When orthorhombic CdZn$_7$O$_8$ (#38) is calculated with r²SCAN, the electron effective mass is 0.16 mₑ.
When a sheet of Ge2SSe (+2% uniaxial strain along a shortest lattice vector) is calculated with GGA-PBEsol, the energy relative to the unstrained structure is 1.715 meV/atom and the uniaxial stress as force per unit width (positive for tension) is 0.767 N/m.
When unstrained LaAlO3 (Pm-3m) is measured, the volume is 11.11 Å³/atom (diffraction). We ran PET-OMAD-S (machine-learned potential) on cubic perovskite lanthanum aluminium oxide (+1.5% strain applied along the [110] axis) and found that its average volume per atom is 11 Å³/atom.
We ran GGA-PBEsol on ThGeO4 (I41/a) (+1.5% biaxial strain in the (001) plane, other dimensions held) (remark: without LO-TO splitting) and found that its maximum zone-center phonon frequency (no LO-TO splitting) is 722 cm-1.
We ran GGA-PBE on monoclinic Pb$_2$ScTaS$_6$ (#12) (+1% axial strain along [100] at fixed cross-section) and found that its average nearest-neighbour interatomic distance is 2.562 angstrom, its shortest S nearest-neighbour distance is 2.434 angstrom and its longest S bond length in the first coordination shell is 2.597 angstrom.
We ran r²SCAN on cubic dirubidium hexafluoromanganate (#225) and found that its largest local magnetic moment (spin contribution) is 2.520 Bohr magnetons.
When tetragonal HfZrGeSiO$_8$ (#82) is calculated with GGA-PBE, the lattice parameter a is 4.831 angstrom, the unit-cell parameter c is 10.61 angstrom, the mass density is 6.685 g/cm³ and the average nearest-neighbour interatomic distance is 1.799 angstrom.
When W3Mo5N8 (Cm) is calculated with vdW-DF-cx (remark: doubtful: it includes the strain energy of another functional's geometry), the formation energy is -0.6 eV atom⁻¹.
We ran PBE+D3(BJ) on CuO (P63/mmc) (at 2 GPa) and found that its computed band gap is 0.0 eV.
We ran GGA-PBE on Fe3Ni4Hg (Pmmm) (+0.8% biaxial strain in the (001) plane) and found that its computed band gap is 0.0 eV.
When tetragonal Mg$_2$Cd$_3$Sn$_3$O$_8$ (#99) is calculated with MACE-MPA-0 (machine-learned potential) (remark: doubtful: it includes the strain energy of another functional's geometry), the formation energy is -1.4 eV atom⁻¹.
When rhombohedral Hg$_7$S$_6$Se (#160) is calculated with SevenNet-l3i5 (machine-learned potential), the incompressibility is 48 GPa.
As measured, InN (P63mc) has a volume of 15.39 Å³/atom (diffraction). We ran GGA-PBE on wurtzite InN (P63mc) and found that its average volume per atom is 16 Å³/atom.
When unstrained Se (trigonal chain structure, P3121) is measured, a = 4.368, c = 4.958 Å (x-ray diffraction). We ran r²SCAN+D3(BJ) on trigonal Se (P3121) (+1% uniaxial strain along [11-20]) (remark: doubtful) and found that its lattice parameter a is 4.312 angstrom.
When elpasolite-type Cs$_2$AgInF$_6$ is calculated with r²SCAN, the average volume per atom is 19 Å³/atom.
We ran GGA-PBE on LaI3 (P63/m) and found that its average volume per atom is 41 Å³/atom.
When AuAlTeSe (Pmm2) (at 6 GPa) is calculated with vdW-DF-C09, the average volume per atom is 22 Å³/atom.
When SiGe7 (P-43m) is calculated with HSE, the computed lowest direct band-gap energy E$_{dir}$ is 0.962 eV.
We ran PBE+D3(BJ) on CdS (P-6m2) (remark: doubtful) and found that its density of states within about 0.4 eV of the Fermi energy is 0.178 states/eV per atom.
When tetragonal Li$_4$MoH$_4$ (#87) is calculated with GGA-PBEsol, the density of states within about 0.2 eV of the Fermi energy is 0.266 states/eV per atom.
We ran AM05 on hexagonal SnSiO$_4$ (#186) (remark: doubtful) and found that its hole effective mass (harmonic mean over directions) is 2.344 mₑ.
When monoclinic hafnium zirconate (#7) (-1.6% (001) biaxial strain) is calculated with GGA-PBE (remark: doubtful), the electron effective mass is 1.81 mₑ.
When SnGe9Si6 (P3m1) (-2.4% biaxial strain in the (0001) plane) is calculated with CHGNet 0.3.0 (machine-learned potential), the average volume per atom is 23 Å³/atom.
We ran GGA-PBE on rhombohedral Cs$_2$Al$_2$SO$_3$ (#166) (-0.75% (0001) biaxial strain) and found that its lattice strain Δd/d$_0$ of the (0001) planes is 0.423 %.